formula  symmetry  system  method  remark  result  expt.
MnCaSi2O6  R-3, #148  -  DFT-r2SCAN  -  lowest optical phonon frequency at Γ (imaginary shown as negative) 144.2 cm^-1  -
SiGe  P-3m1  +0.75% biaxial strain in the (0001) plane  Tersoff (force field)  -  strain energy per atom 1.478 meV per atom; mean in-plane normal stress in the tension-positive convention 1.469 GPa  -
chalcopyrite cadmium tin arsenide  -  -  DFT-r2SCAN  -  volume per atom 28.4 Å³/atom  -
La2Ge2Se  R-3m, #166  on the lattice of La2Ge2Te  DFT-HSE06  -  lowest optical phonon frequency at Γ (imaginary shown as negative) 71.88 cm^-1  -
TaNb5As2P4  Imm2  -  DFT-PBEsol  -  shear modulus (VRH average) 109.6 GPa; VRH-averaged elastic modulus E 277.2 GPa; Poisson's ratio from the Hill-averaged bulk and shear moduli 0.264; aggregate compressional wave velocity VP 6.575 km/s; speed of sound (shear waves, polycrystal) 3.721 km/s; Debye temperature ΘD from the average sound velocity 488.3 K  -
PdCu2Cr  P4/mmm, #123  on the lattice of CrPt2Pd  vdW-DF-cx  -  magnetization M 1.05 μB/atom  -
AgLi2PSe4  I-42m, #121  -  DFT-PBEsol  -  conduction-band effective mass 0.41 m₀  -
Sn3Si5GeC3  Cm, #8  -1.5% biaxial strain in the (001) plane  DFT-r2SCAN  -  lattice constant a 6.331 angstrom; lattice parameter b 10.96 angstrom; c lattice constant 6.511 angstrom; mass density 4.700 g/cm^3; average nearest-neighbor distance 2.089 angstrom; distance from carbon to the closest atom in its first coordination shell 1.892 angstrom  -
Ru2Sc3Mg  P4/mmm, #123  -  PET-OMat-S (machine-learned potential)  without LO-TO splitting  highest phonon wavenumber at q = 0 (without LO–TO splitting) 299 cm^-1  -
ordered K0.75Rb0.25F2  Immm, #71  -  DFT-PBEsol  -  volume per atom 17.0 Å³/atom  -
HfZn6O8  Fm-3m, #225  -  DFT-r2SCAN  -  conduction-band effective mass 0.24 m₀  -
delafossite AgInO2  R-3m  -1.2% uniaxial strain along [1-100]  GW (G0W0 from r²SCAN)  -  calculated band gap 1.69 eV  AgInO2 (R-3m): optical gap = 2.1 eV (from a Tauc plot, at an unstated temperature, by diffuse reflectance, on a powder)